DFT results

rutile SnO$_{2}$ by the Wannier-Mott model (on r2SCAN's masses and permittivity) (remark: by the Wannier-Mott model) => calculated binding energy of the exciton that the optical gap counts 0.15 eV
Cu$_{2}$CdGeSe$_{2}$S$_{2}$ in Pmn2$_{1}$ by r2SCAN meta-GGA => energy of formation -0.47 eV per atom
BiInTeO$_{6}$ in P321 by r2SCAN meta-GGA => shear modulus 50 GPa, Young's modulus 133 GPa
PbPo in Fm-3m, (100) surface by r2SCAN meta-GGA => surface energy 0.21 J/m²
Ca$_{4}$Al$_{6}$O$_{12}$Se in I-43m by HSE06 hybrid DFT => calculated band gap 4.59 eV
MgZn$_{2}$Se$_{3}$ in Cc, neutral $\mathrm{v_{Zn}}$ defect, in the zinc-rich limit by r2SCAN+rVV10 => defect formation energy 4.07 eV
LaY$_{2}$Ge$_{4}$ in Immm by r2SCAN meta-GGA => shear modulus 35 GPa, Young's modulus 91 GPa
Ru$_{3}$Rh in P6$_{3}$/mmc by r2SCAN meta-GGA => bulk modulus 328 GPa
ZrCrSi in Pnma by r2SCAN meta-GGA => bulk modulus 126 GPa
BaSm$_{2}$O$_{4}$ in Pnma by r2SCAN+rVV10 => density 7.25 g/cm³, energy above competing phases -39 meV/atom
InSbSe in Pnma by a search for surface states (r2SCAN+rVV10) (remark: may differ on a face or cut of like energy) => calculated reach of empty surface states into the gap 0.00 eV, calculated reach of filled surface states into the gap 0.01 eV, calculated part of the gap that surface states fill 0.01 eV
hexagonal perovskite Ba$_{5}$Nb$_{4}$O$_{15}$ by r2SCAN meta-GGA => volume 14.4 Å³ per atom [experimental value: volume = 14.28 Å³/atom (298 K, diffraction)]
Ba$_{3}$SnO$_{4}$ in Pmn2$_{1}$, $\mathrm{Li_{Sn}}$ defect by the study of a defect (r2SCAN, against HSE06's band edges, with one trapped carrier's self-interaction removed) => defect's formation energy in mid-gap, under the growth that favours it 0.36 eV
K2NiF4-type Ca$_{2}$GeO$_{4}$ by r2SCAN+rVV10 => net moment 0.00 μB per atom
chalcopyrite BeSnP$_{2}$ by r2SCAN+rVV10 => energy of the cheapest swap of two unlike atoms 1.11 eV
weberite-type Ho$_{3}$TaO$_{7}$ by derived from a search for surface states (r2SCAN) (remark: 4f levels left out) => share of the crystal's semilocal gap that the face keeps 97 %